HfAl₂O₅ (#63), phosphorus in an interstitial position / r²SCAN, against HSE06's band edges / donor transition level below the conduction band minimum 2.51 eV / acceptor level position above Ev 4.30 eV / depth of the deepest CTL from the closest band edge 3.22 eV
Co₂FeO₄ (iron cobaltite) (#74), (103) surface / r²SCAN (remark: may be polar) / surface energy per unit area 1.38 J/m^2
Ba₂NCl (#166), oxygen-for-nitrogen substitution / a hydrogen-like model (on r²SCAN+rVV10's band mass) (remark: a hydrogen-like estimate) / HSE06 energy separation between the deepest defect level and the nearest band edge 0.01 eV / HSE06 donor transition level of the dopant below the conduction-band minimum 0.01 eV
Al₄Mo (#8) / r²SCAN / average volume per atom 15.8 Å³/atom
BaSe₃ (barium triselenide) (#113) / the study of doping limits (r²SCAN+rVV10, against HSE06's band edges) / upper limit of the Fermi level under n-type doping, measured down from the CBM 0.25 eV / p-type pinning level E_pin − E_VBM -0.40 eV
MoZrO₅ (#15) / HSE / static relative permittivity 28.1
(011̄2)-oriented Pb₂TeS surface (#166) / r²SCAN+rVV10 / surface energy per unit area 0.46 J/m^2
ScCrO₃ (scandium chromite) (#62) / r²SCAN / largest local moment 2.32 μ_B / Js 0.00 T / magnetic energy difference ΔE = E_other − EFM (lowest-energy other order) -22 meV per magnetic atom [observed: ordered moment = 2.7 μB (for Cr, at 1.5 K, by neutron diffraction, on a powder)]
(201)-oriented OsGd₂ surface (#62) / r²SCAN+rVV10 / surface energy per unit area 1.20 J/m^2
Mn2Fe7 (P-3m1) / r²SCAN / largest local moment 3.49 μ_B / Js 2.70 T / magnetic energy difference ΔE = E_other − EFM (lowest-energy other order) 54.1 meV per magnetic atom
AuGa (P21/m) / r²SCAN / G 31 GPa / E 85 GPa
BiAuCa (#216) / r²SCAN+rVV10 / E_form -0.79 eV per atom
CdPrRbTe₃ (#63) / r²SCAN+rVV10 / G 11 GPa / E 27 GPa
(0001)-oriented MgZn2-type CdCu₂ surface, slab: large / r²SCAN / S adsorption energy (r2SCAN) -1.79 eV
(101)-oriented Al₂Ni surface (#139), no spin / r²SCAN / work function φ 4.45 eV
KAu2Cd4 (I4/mmm), neutral Cd vacancy / r²SCAN / ΔM_tot per vacancy 0.00 μ_B